Calculated properties

Formula, Symmetry, Case, Functional, Volume per atom [Å^3/atom], measured
Zr4VN, C2/c, -, r²SCAN, 18.6, -
KNi2Al2Ge2SbO12, P-1, -, r2SCAN+U, 13.0, -
BeInI3, Pmma, -, r2SCAN+rVV10, 34.4, -
Cu2Zn2Ge, P-3m1, -, GGA-PBEsol, 14.3, -
AlN, R-3, -, r²SCAN, 11.8, AlN (P63mc): volume 10.43 Å³/atom (diffraction)
zinc-blende GeC, F-43m, -, r²SCAN, 11.9, -
NiCu12Ga3, P63/mmc, -, r2SCAN-L, 12.1, -
Cs5KBa3Ta4O16, Amm2, without spin polarization, r2SCAN+rVV10, 18.5, -
La2Th2TiN5, Immm, -, GGA-PBEsol, 16.1, -
Al2O3, Pbcn, -, r²SCAN, 8.3, Al2O3 (R-3c): volume 8.49 Å³/atom (diffraction)
BiP7, P213, -, HSE, 31.6, -
Ba3LaBC25F5, R3, -, r²SCAN, 11.7, -
Hf3Si4AsTe, Cmcm, -, r²SCAN, 18.1, -
CoRhSi, Pnma, -, r²SCAN, 12.0, -
PtTcP8F24, P-43m, -, r²SCAN, 17.0, -
La8Pd9Se12, I-42d, -, r²SCAN, 23.2, -
RbMg2BiTe, Pnma, -, HSE06+D3, 31.8, -
Tm6Ni13Zn3, C2/m, without spin polarization, r²SCAN, 15.3, -
Li2BaSrSb2, P-3m1, -, r2SCANh, 30.0, -
B2 NiSi, Pm-3m, -, r²SCAN, 11.0, NiSi (Pnma): volume 12.10 Å³/atom (diffraction)
SnWO4, I41/amd, -, r²SCAN, 16.6, SnWO4 (Pnna): volume 13.65 Å³/atom (diffraction)
Ru2ZnSn, Fm-3m, -, GGA-PBEsol, 14.7, -
Hf3MoN4, Pm-3m, -, r²SCAN, 11.3, -
Hf2MnAl3, R-3m, -, r²SCAN, 16.9, -
LaLu5Mg4Ga2HfGe3O24, C2, -, r²SCAN, 11.9, -
Sc5O4N2, P-3m1, -, r²SCAN, 11.4, -
ReIrSi2, Fm-3m, -, r²SCAN, 12.9, -
KRh8Ga6Bi2, P4/mmm, -, r²SCAN, 17.5, -
V8Os8Ir8Zn8H, Imm2, without spin polarization, r²SCAN, 13.2, -
Ca15AgO16, C2/m, -, r2SCAN0, 13.6, -
Ta3FeCo8, C2/m, -, r²SCAN, 12.0, -
Sr10Sb2Te7, Cmcm, -, r2SCAN+rVV10, 38.3, -